ordered Cs₀.₅Rb₀.₅AgF₃ (I422)
functional: GGA-PBEsol
density of states N(E) averaged over approximately E_F ± 0.4 eV: 0.254 states/eV per atom

Al8O8TeSe3 (C2/m), at 7.5 GPa
functional: GGA-PBE
remark: doubtful
density of states N(E) averaged over approximately E_F ± 0.4 eV: 0.043 states/eV per atom

intermetallic KCo₂Zn₉ (P6/mmm)
functional: r²SCAN
density of states N(E) averaged over approximately E_F ± 0.4 eV: 0.513 states/eV per atom

RhIr₃O₈ (rhodium iridium oxide) (Cmmm), -1% biaxial strain in the (001) plane
functional: GGA-PBEsol
density of states N(E) averaged over approximately E_F ± 0.4 eV: 0.457 states/eV per atom

Hf₃Co₄Ni₂Si₆ (hafnium cobalt nickel silicide) (F222), +0.5% biaxial strain in the (001) plane
functional: GGA-PBE
density of states N(E) averaged over approximately E_F ± 0.4 eV: 0.630 states/eV per atom

Y3Ni13B2 (P6/mmm), +1.5% biaxial strain in the (0001) plane, other dimensions held
functional: GGA-PBEsol
density of states N(E) averaged over approximately E_F ± 0.4 eV: 0.811 states/eV per atom
spin polarization near the Fermi level: -13.16 %
largest atomic spin magnetic moment: 0.215 μB
elastic strain energy: 6.393 meV/atom
half-trace of the in-plane stress tensor (compression negative): 5.393 GPa

HfNb5CN5 (P3m1), at 8 GPa
functional: GGA-PBEsol
density of states N(E) averaged over approximately E_F ± 0.4 eV: 0.395 states/eV per atom

intermetallic FePt₃ (P4/mmm)
functional: RPBE
density of states N(E) averaged over approximately E_F ± 0.4 eV: 0.875 states/eV per atom
largest atomic spin magnetic moment: 3.366 μB
measured: FePt3 (Pm-3m): ordered moment = 3.3 μB (for Fe, neutron diffraction)

Mo₃Ti₄N₇ (molybdenum titanium nitride) (C2/m)
functional: WC
density of states N(E) averaged over approximately E_F ± 0.4 eV: 0.391 states/eV per atom

FeNi₂Te₄ (iron nickel telluride) (Fd3̄m)
functional: r²SCAN
density of states N(E) averaged over approximately E_F ± 0.4 eV: 0.569 states/eV per atom

Si₂CGe (Cm), +2.4% uniaxial strain along [100]
functional: GGA-PBEsol
density of states N(E) averaged over approximately E_F ± 0.4 eV: 0.191 states/eV per atom
elastic strain energy: 4.132 meV/atom
stress along the uniaxial loading direction (positive for tension): 3.268 GPa

VTaO4 (I41md), -2% biaxial strain in the (001) plane
functional: LDA
density of states N(E) averaged over approximately E_F ± 0.4 eV: 0.389 states/eV per atom
spin polarization near the Fermi level: 87.48 %
largest atomic spin magnetic moment: 1.700 μB

intermetallic CoPtAl₂ (P3m1)
functional: LDA
density of states N(E) averaged over approximately E_F ± 0.4 eV: 0.677 states/eV per atom
spin polarization near the Fermi level: -26.17 %
largest atomic spin magnetic moment: 1.723 μB

Ba₃EuSi₈ (barium europium silicide) (Cmmm)
functional: GGA-PBEsol
density of states N(E) averaged over approximately E_F ± 0.4 eV: 0.699 states/eV per atom
spin polarization near the Fermi level: 27.25 %
largest atomic spin magnetic moment: 6.520 μB

ordered Hf₀.₅Zr₀.₅TaSe₄ (P2/m), +1.5% biaxial strain in the (001) plane
functional: rev-vdW-DF2
density of states N(E) averaged over approximately E_F ± 0.4 eV: 0.428 states/eV per atom
elastic strain energy: 4.619 meV/atom
half-trace of the in-plane stress tensor (compression negative): 2.104 GPa

ordered CoGe₀.₂₅Si₀.₇₅ (P2₁), +2.4% uniaxial strain along [010]
functional: r²SCAN
density of states N(E) averaged over approximately E_F ± 0.4 eV: 0.484 states/eV per atom
elastic strain energy: 4.527 meV/atom
stress along the uniaxial loading direction (positive for tension): 5.417 GPa

ordered Mg₀.₅Hg₀.₂₅Zn₀.₂₅O (P4mm), P4mm order with 29% unlike pairs
functional: GGA-PBE
remark: doubtful
density of states N(E) averaged over approximately E_F ± 0.4 eV: 0.058 states/eV per atom

ordered Sn₁.₅Ge₀.₅C (P3m1), at 4 GPa
functional: GGA-PBE
density of states N(E) averaged over approximately E_F ± 0.4 eV: 0.193 states/eV per atom

CoNi₃Si₈ (cobalt nickel silicide) (Cmmm)
functional: GGA-PBE
density of states N(E) averaged over approximately E_F ± 0.4 eV: 0.214 states/eV per atom

spinel GeFe₂O₄, +0.75% biaxial strain in the (111) plane
functional: GGA-PBEsol
density of states N(E) averaged over approximately E_F ± 0.4 eV: 0.454 states/eV per atom
spin polarization near the Fermi level: -98.59 %
largest atomic spin magnetic moment: 3.402 μB
elastic strain energy: 0.722 meV/atom
measured: unstrained GeFe2O4 (Fd-3m): ordered moment = 4.05 μB (for Fe, 1.8 K, neutron powder diffraction)

WRu₃O₈ (tungsten ruthenium oxide) (Pmmm)
functional: r²SCAN
density of states N(E) averaged over approximately E_F ± 0.4 eV: 0.667 states/eV per atom

ordered WTiSe₀.₅S₀.₅Te₃ (Pm)
functional: rev-vdW-DF2
density of states N(E) averaged over approximately E_F ± 0.4 eV: 0.461 states/eV per atom

Pb₃C₂Ge (Cmc2₁)
functional: PW91
density of states N(E) averaged over approximately E_F ± 0.4 eV: 0.363 states/eV per atom

ZrTaNb4N6 (C2/m), +2% biaxial strain in the (100) plane, other dimensions held
functional: r²SCAN
density of states N(E) averaged over approximately E_F ± 0.4 eV: 0.297 states/eV per atom
elastic strain energy: 17.59 meV/atom
half-trace of the in-plane stress tensor (compression negative): 12.62 GPa

ordered NiSi₀.₂₅Ge₀.₇₅ (Pmn2₁), +1.5% uniaxial strain along [001]
functional: LDA
density of states N(E) averaged over approximately E_F ± 0.4 eV: 0.306 states/eV per atom
stress along the uniaxial loading direction (positive for tension): 2.098 GPa

Sn₄C₉Si₃ (P3m1), +0.8% biaxial strain in the (0001) plane
functional: rVV10
density of states N(E) averaged over approximately E_F ± 0.4 eV: 0.158 states/eV per atom
elastic strain energy: 1.736 meV/atom
half-trace of the in-plane stress tensor (compression negative): 2.532 GPa

Lu2PdGa8 (P4/mmm)
functional: GGA-PBE
density of states N(E) averaged over approximately E_F ± 0.4 eV: 0.343 states/eV per atom

TaNbW2As8 (Cm), -2% biaxial strain in the (100) plane
functional: r²SCAN
density of states N(E) averaged over approximately E_F ± 0.4 eV: 0.298 states/eV per atom
elastic strain energy: 13.15 meV/atom
half-trace of the in-plane stress tensor (compression negative): -6.259 GPa

thallium monoselenide (I4/mcm)
functional: GGA-PBE
remark: doubtful
density of states N(E) averaged over approximately E_F ± 0.4 eV: 0.250 states/eV per atom

Au₃Cu₅Sb₈ (gold copper antimonide) (P3̄m1)
functional: r²SCAN
density of states N(E) averaged over approximately E_F ± 0.4 eV: 0.417 states/eV per atom

TaNbN2 (Pm)
functional: GGA-PBEsol
density of states N(E) averaged over approximately E_F ± 0.4 eV: 0.134 states/eV per atom

HfTiN2 (C2/m), C2/m order
functional: LDA
density of states N(E) averaged over approximately E_F ± 0.4 eV: 0.390 states/eV per atom